DFT results

Calculations on rhombohedral KYSe₂ (R-3m, rhombohedral) with r2SCAN+rVV10 yield a D_calc of 4.16 g/cc, an E_compound − E_competing phases of -205 meV atom⁻¹ and an E_coh of 4.73 eV/atom.
Calculations on orthorhombic InZr₃N₅ (Cmcm, orthorhombic) with r2SCAN+rVV10 yield a calculated E_g of 0.5 eV.
With r²SCAN, we obtain for rhombohedral Y₂Fe₅Co₁₂ (R-3m, rhombohedral) a heat of formation of -0.1 eV/atom.
Calculations on the (0001) facet of rhombohedral MnFe₃Si₄ (R3, rhombohedral) with r²SCAN yield a specific surface energy of 2.1 J/m².
Calculations on BaMn2N2 (I4/mmm) (transition: Néel) with r2SCAN linear response yield a mean-field T_N from linear-response exchange constants of 2428 K, a paramagnetic Curie temperature θ_p from linear-response theory of -4053 K, a spin-wave bandwidth (linear response) of 319 meV and a spin-wave velocity (linear response) of 80.9 km s⁻¹.
With r2SCAN+rVV10, we obtain for monoclinic NbRuWTe₆ (Cm, monoclinic) a net magnetization of 0.0 Bohr magnetons per atom.
Calculations on orthorhombic HfFeSi₂ (Immm, orthorhombic) with r²SCAN (remark: the magnetic order is undecided) yield a largest local moment of 1.82 μB, a saturation magnetic polarisation J_s of 0.00 T, a magnitude of the spin polarisation of the Fermi-level density of states of 0.00 % and an E(lowest non-FM order) − E(FM) of -9 meV per magnetic atom.
Calculations on tetragonal Ag₂HgSiS₄ (I-4, tetragonal) with r2SCAN+rVV10 yield a D_calc of 5.38 g/cc, an E_compound − E_competing phases of -2 meV atom⁻¹ and an E_coh of 3.44 eV/atom.
With r²SCAN, we obtain for the (105) facet of tetragonal Ir₄GaAl₂ (I4/mmm, tetragonal) a work function φ of 4.8 eV.
With r²SCAN, we obtain for In2MoO3 (P-1) a D_calc of 6.01 g/cc, an E_compound − E_competing phases of 100 meV atom⁻¹, an E_coh of 4.63 eV/atom and a density of states at the Fermi energy of 0.17 per eV per atom.
Calculations on cubic NbVMn₄ (F-43m, cubic) with r²SCAN yield a V/N of 14 A^3/atom.
Calculations on Co3Au2O6 (P-3m1) with r2SCAN+U yield a largest local moment of 0.20 μB, a saturation magnetic polarisation J_s of 0.04 T, a magnitude of the spin polarisation of the Fermi-level density of states of 8 % and an E(lowest non-FM order) − E(FM) of 7.3 meV per magnetic atom.
With r²SCAN, we obtain for trigonal MgScN (P3m1, trigonal) a calculated E_g of 0.0 eV.
With r2SCAN+U, we obtain for tetragonal Ni₂O(PO₄) (I4₁/amd, tetragonal) a heat of formation of -1.7 eV/atom.
Calculations on cubic CoN₂ (Pa-3, cubic) with r²SCAN yield a V/N of 8 A^3/atom.
With r2SCAN+rVV10, we obtain for monoclinic Zn₂OS (P2₁, monoclinic) a D_calc of 4.82 g/cc, an E_compound − E_competing phases of 45 meV atom⁻¹ and an E_coh of 3.60 eV/atom.
Calculations on trigonal ordered In₀.₂₅Al₀.₇₅N (P3m1, trigonal) with the learned potential PET-MAD, at its own relaxed structure and not DFT's yield a volume V after geometry optimisation with a machine-learned force field of 11.34 A^3/atom, an E_f (MLIP energies, MLIP-relaxed geometries) of -1.080 eV/atom and a MLIP energy above competing phases (MLIP-relaxed structures) of 157 meV atom⁻¹.
Calculations on FeV2O4 (Fd-3m) with HSE06+D3 yield a V/N of 11 A^3/atom. In experiments on it, the volume is 10.79 Å³/atom (diffraction).
With r²SCAN, we obtain for hexagonal Mn₂AlC (P6₃/mmc, hexagonal) a shear modulus G of 111 GPa and a Young's modulus (Y) of 271 GPa.
Calculations on cubic TiIrP (F-43m, cubic) with r²SCAN yield a heat of formation of -1.1 eV/atom.
With r²SCAN, we obtain for triclinic Sr₅VSb₄ (P1, triclinic) a net magnetization of 0.0 Bohr magnetons per atom.
Calculations on rhombohedral V₇O₁₂ (R3c, rhombohedral) with r2SCAN+U yield a shear modulus G of 69 GPa and a Young's modulus (Y) of 182 GPa.
With r2SCAN+rVV10, we obtain for ScPtAs (F-43m) a D_calc of 9.17 g/cc, an E_coh of 5.70 eV/atom and a density of states at the Fermi energy of 0.00 per eV per atom.
With r2SCAN+rVV10, we obtain for hexagonal CdSnAs (P6₃mc, hexagonal) a D_calc of 5.85 g/cc, an E_compound − E_competing phases of 38 meV atom⁻¹, an E_coh of 2.70 eV/atom and a density of states at the Fermi energy of 0.06 per eV per atom.
With r²SCAN, we obtain for monoclinic Ni₃Mo₂N₄ (C2/m, monoclinic) a calculated E_g of 0.0 eV.
Calculations on rhombohedral Ni₂FeSbO₆ (R3, rhombohedral) with HSE yield a largest local moment of 3.99 μB, a saturation magnetic polarisation J_s of 0.56 T and an E(lowest non-FM order) − E(FM) of -37 meV per magnetic atom.
With r²SCAN, we obtain for the (101) facet of tetragonal Mn₄Rh₂Cu₂N (I4/mmm, tetragonal) a specific surface energy of 1.8 J/m².
With r²SCAN, we obtain for Sc2NiCu (P4/mmm) a bulk modulus B of 105 GPa.
With HSE, we obtain for Ba3In4O9 (R32) a calculated minimum direct band gap of 3.08 eV.
Calculations on tetragonal Zr₂Mn₅Sn₃ (I4/mmm, tetragonal) with r²SCAN yield a V/N of 19 A^3/atom.
Calculations on monoclinic HoNiPb₅ (P2/m, monoclinic) with r²SCAN (remark: 4f moments left out) yield a net magnetization of 0.0 Bohr magnetons per atom.
With HSE, we obtain for monoclinic B₂₁C₂ (C2/m, monoclinic) a calculated E_g of 1.7 eV.